Calculated properties

AuNaTe (#129)
functional: PBE+SOC
volume: 26 Å³/atom
experiment: AuNaTe (P63/mmc): volume = 25.54 Å³/atom (diffraction)